Simulation summary

r2SCAN+U gives orthorhombic lithium nickel ruthenium oxide (Li3Ni2RuO6) (Fddd) a largest atomic moment of 1.65 μB, a magnetisation of 0.00 T and a lead of parallel spins over the best other order of -50 meV per magnetic atom. r2SCAN meta-GGA gives orthorhombic Nd-Pd-Pb compound Nd2PdPb (Pmn21) (remark: 4f moments left out; the magnetic order is undecided) a largest atomic moment of 0.08 μB, a magnetisation of 0.04 T and a size of the spin polarisation at Fermi level of 30 %. HSE06 hybrid DFT gives tetragonal tin technetium oxide (SnTc2O6) (P42/mnm) a largest atomic moment of 1.72 μB, a magnetisation of 0.00 T and a lead of parallel spins over the best other order of -95 meV per magnetic atom. r2SCAN meta-GGA gives tetragonal strontium neodymium copper oxide (SrNd2Cu2O6) (I4/mmm) (remark: 4f moments left out) a largest atomic moment of 0.49 μB, a magnetisation of 0.00 T and a lead of parallel spins over the best other order of -73 meV per magnetic atom. r2SCAN meta-GGA gives tetragonal vanadium cobalt carbide (V2CoC2) (I4/mmm) a largest atomic moment of 1.36 μB, a magnetisation of 0.00 T, a size of the spin polarisation at Fermi level of 0.00 % and a lead of parallel spins over the best other order of -28 meV per magnetic atom. r2SCAN meta-GGA gives orthorhombic Mn-Pd compound Mn3Pd (Pmmn) a largest atomic moment of 3.95 μB, a magnetisation of 0.00 T, a size of the spin polarisation at Fermi level of 0.00 % and a lead of parallel spins over the best other order of -219 meV per magnetic atom. r2SCAN+U gives monoclinic CrMgCuLiO4 (P2/m) (remark: the magnetic order is undecided) a largest atomic moment of 2.44 μB, a magnetisation of 0.32 T and a lead of parallel spins over the best other order of -28 meV per magnetic atom. r2SCAN meta-GGA predicts that trigonal WNF (P-3) (remark: the magnetic order is undecided) has a largest atomic moment of 0.33 μB, a magnetisation of 0.01 T, a size of the spin polarisation at Fermi level of 44 % and a lead of parallel spins over the best other order of 0.0 meV per magnetic atom. r2SCAN+rVV10 gives triclinic iridium vanadium oxide (IrV2O7) (P-1) a largest atomic moment of 0.42 μB, a magnetisation of 0.11 T, a size of the spin polarisation at Fermi level of 74 % and a lead of parallel spins over the best other order of 8 meV per magnetic atom. r2SCAN meta-GGA gives triclinic RuYBO5 (P-1) a largest atomic moment of 0.90 μB, a magnetisation of 0.00 T and a lead of parallel spins over the best other order of -98 meV per magnetic atom. r2SCAN meta-GGA gives tetragonal titanium chromium carbide (Ti4CrC5) (I4/m) a largest atomic moment of 1.71 μB, a magnetisation of 0.00 T, a size of the spin polarisation at Fermi level of 0.00 % and a lead of parallel spins over the best other order of -58 meV per magnetic atom. r2SCAN+U predicts that hexagonal chromium niobium oxide (Cr2NbO6) (P63/mcm) has a largest atomic moment of 1.97 μB, a magnetisation of 0.00 T and a lead of parallel spins over the best other order of -130 meV per magnetic atom. r2SCAN+U predicts that tetragonal nickel zirconium oxide (Ni2ZrO4) (P-4m2) has a largest atomic moment of 1.65 μB, a magnetisation of 0.00 T and a lead of parallel spins over the best other order of -109 meV per magnetic atom. r2SCAN meta-GGA predicts that orthorhombic hafnium titanium chromium germanide (HfTi5Cr6Ge6) (Amm2) has a largest atomic moment of 2.46 μB, a magnetisation of 0.46 T, a size of the spin polarisation at Fermi level of 6 % and a lead of parallel spins over the best other order of 92 meV per magnetic atom. r2SCAN meta-GGA predicts that FePd2Ge3 (Pnma) has a largest atomic moment of 2.01 μB, a magnetisation of 0.00 T, a size of the spin polarisation at Fermi level of 0.00 % and a lead of parallel spins over the best other order of -70.8 meV per magnetic atom. r2SCAN meta-GGA predicts that triclinic Fe3N3H2 (P1) has a largest atomic moment of 3.23 μB, a magnetisation of 0.00 T and a lead of parallel spins over the best other order of -307 meV per magnetic atom. r2SCAN+rVV10 gives monoclinic indium aluminum niobium selenide (InAlNbSe5) (C2) a largest atomic moment of 0.53 μB, a magnetisation of 0.00 T and a lead of parallel spins over the best other order of -3 meV per magnetic atom. r2SCAN meta-GGA gives cubic Pd-Mn-In compound Pd2MnIn (Fm-3m) (remark: the magnetic order is undecided) a largest atomic moment of 4.22 μB, a magnetisation of 0.80 T, a size of the spin polarisation at Fermi level of 18 % and a lead of parallel spins over the best other order of 2 meV per magnetic atom. When it is measured, the ordered moment is 4.3 μB (powder, for Mn, neutron diffraction). r2SCAN meta-GGA predicts that trigonal barium manganese mercury arsenide (Ba3Mn4Hg2As4) (P-3m1) has a largest atomic moment of 4.12 μB, a magnetisation of 0.00 T, a size of the spin polarisation at Fermi level of 0.00 % and a lead of parallel spins over the best other order of -235 meV per magnetic atom. r2SCAN meta-GGA gives tetragonal Fe4Nb2Hf2Ge3Si4 (I4/mmm) a largest atomic moment of 1.94 μB, a magnetisation of 0.00 T, a size of the spin polarisation at Fermi level of 0.00 % and a lead of parallel spins over the best other order of -55 meV per magnetic atom. r2SCAN+U gives triclinic barium nickel chloride (BaNi2Cl6) (P-1) (remark: the magnetic order is undecided) a largest atomic moment of 1.67 μB, a magnetisation of 0.00 T and a lead of parallel spins over the best other order of 0.0 meV per magnetic atom. r2SCAN meta-GGA gives cubic copper thorium oxide (Cu6ThO8) (Fm-3m) a largest atomic moment of 0.54 μB, a magnetisation of 0.00 T and a lead of parallel spins over the best other order of -73 meV per magnetic atom. r2SCAN+rVV10 predicts that Mn2CdSn (I4/mmm) has a largest atomic moment of 3.83 μB, a magnetisation of 0.00 T, a size of the spin polarisation at Fermi level of 0.00 % and a lead of parallel spins over the best other order of -72 meV per magnetic atom. r2SCAN meta-GGA predicts that monoclinic copper nickel fluoride (CuNiF7) (C2/c) has a largest atomic moment of 1.15 μB, a magnetisation of 0.00 T and a lead of parallel spins over the best other order of -31 meV per magnetic atom. r2SCAN meta-GGA predicts that orthorhombic Fe-Pd-Ga compound Fe5PdGa6 (Immm) has a largest atomic moment of 2.70 μB, a magnetisation of 0.00 T, a size of the spin polarisation at Fermi level of 0.00 % and a lead of parallel spins over the best other order of -96 meV per magnetic atom. r2SCAN+U gives orthorhombic iron tungsten oxide (Fe2WO6) (Aea2) a largest atomic moment of 3.68 μB, a magnetisation of 0.00 T and a lead of parallel spins over the best other order of -178 meV per magnetic atom. r2SCAN+U gives monoclinic FeSiO4 (C2/c) a largest atomic moment of 3.29 μB, a magnetisation of 0.74 T and a lead of parallel spins over the best other order of 4 meV per magnetic atom. r2SCAN+rVV10 gives monoclinic ZnCoPF (P21/c) (remark: the magnetic order is undecided) a largest atomic moment of 0.28 μB, a magnetisation of 0.04 T, a size of the spin polarisation at Fermi level of 34 % and a lead of parallel spins over the best other order of 0.0 meV per magnetic atom. r2SCAN meta-GGA gives orthorhombic iron gallium boride (FeGaB) (Cmcm) a largest atomic moment of 1.82 μB, a magnetisation of 0.66 T, a size of the spin polarisation at Fermi level of 8 % and a lead of parallel spins over the best other order of 48 meV per magnetic atom. r2SCAN meta-GGA gives LaNbO3 (Pnma) a largest atomic moment of 0.65 μB, a magnetisation of 0.00 T and a lead of parallel spins over the best other order of -117 meV per magnetic atom. r2SCAN meta-GGA gives CaMn2GeN4 (Cmmm) a largest atomic moment of 3.59 μB, a magnetisation of 0.00 T, a size of the spin polarisation at Fermi level of 0.00 % and a lead of parallel spins over the best other order of -65 meV per magnetic atom. r2SCAN+U+rVV10 predicts that triclinic Fe3SI4 (P1) has a largest atomic moment of 3.44 μB, a magnetisation of 0.00 T and a lead of parallel spins over the best other order of -56 meV per magnetic atom.